Simulation summary

formula	space group	system	functional	remark	computed band gap [eV]	experiment
2H-WSe₂	-	-	rev-vdW-DF2	-	0.99	band gap 1.2 eV (2H)
orthorhombic ZnSiN₂	Pna2₁	+1.5% axial strain along [100] at fixed cross-section	HSE06@PBE	-	4.79	-
Ge₅Si₃	P3m1	uniaxially strained by -0.8% along [112̄0]	PBEsol	doubtful: the gap is so narrow that the bands may be crossed or inverted	0.02	-
ZrHfO₄	Cmmm	uniaxially strained by +2% along [001]	HSE06@PBE	-	5.56	-
PtIr	R3̄m	+1.5% (101̄0) biaxial strain	WC	-	0.00	-
TiSnPb₂S₆	Amm2	-	HSE06	-	1.90	-
AlAs	-	pressure: 6 GPa	GW (G0W0@LDA)	-	1.87	AlAs (zincblende, F-43m) at ambient pressure: band gap 2.15 eV (298 K)
wurtzite AlP	-	[112̄0], [0001] shear strain component = +3.38%	WC	-	1.77	unstrained AlP (F-43m): band gap 2.42 eV (298 K)
Mg4S2SeTe	P3m1	-1.5% biaxial strain in the (0001) plane	SCAN	-	1.75	-
Zr₂NbScH₆	Amm2	pressure: 1.5 GPa	rVV10	-	0.00	-
ZnHgS₂	P3m1	-1.2% (0001) biaxial strain	PBEsol	-	0.36	-
GaRb₃O₃	C2/m	-	PBEsol	-	2.58	-
GeBi₃SbSe₇	P3m1	-	LDA	-	0.00	-
AlGa₃N₄	P3m1	-	PBEsol	-	2.30	Al0.25Ga0.75N (alloy): optical gap 4.2 eV (film, nanostructure, 10 K, approximate absorption edge, waveguide layer in GaN quantum dot heterostructure, photoluminescence excitation)
PtPd2NiSi2	P-4m2	+0.75% biaxial strain in the (100) plane	PBE	-	0.00	-
TiAsCl	P3m1	-1% (0001) biaxial strain	TASK	-	0.73	-
CoNiAl2	Cmcm	-	PBEsol	-	0.00	-
MgZnF4	Cmmm	-	HSE06@PBE	-	7.70	-
wurtzite CdTe	P6₃mc	-	PBEsol+D3	-	0.82	CdTe (wurtzite, P63mc): band gap 1.53 eV (nanostructure, micro-photoluminescence)
ScN	F4̄3m	at the lattice parameters of GaN	HSE06	-	3.53	unstrained ScN (Fm-3m): band gap 0.9 eV
phosgenite-type Pb₂CO₃Br₂	-	pressure: 7.5 GPa	PBEsol	-	2.63	-
cotunnite-type SrH₂	Pnma	-	PBEsol	-	2.85	-
MoWN₂	P3m1	-4.5% (0001) biaxial strain	WC	-	0.00	-
Mo3ReS6Se2	P3m1	+4.5% biaxial strain in the (0001) plane	optB86b-vdW	-	0.00	-
SnSi₂O₆	C222	+3% (001) biaxial strain	HSE06@PBE	-	5.13	-
VFe2Al	Fm-3m	-1.5% uniaxial strain along [001]	WC	-	0.00	-
Cs2HfCl6	Fm-3m	-	HSE06@PBE	-	5.80	optical gap 5.6 eV (powder, photoluminescence excitation maximum of the intrinsic 375 nm emission)
GaInScN₃	P3m1	-	HSE03	-	1.70	-
Si₂CGe	P6̄m2	pressure: 1 GPa	r²SCAN	-	0.00	-
Cs2SiSe3	C2/m	+3.6% shear strain between [001] and [010]	PBEsol	-	2.12	-
SnSe	-	isolated sheet, both in-plane lattice constants changed by -1%	HSE06@PBE	-	1.06	-
Al₄TeSe₂S	P3m1	-	HSE06@PBE	-	1.18	-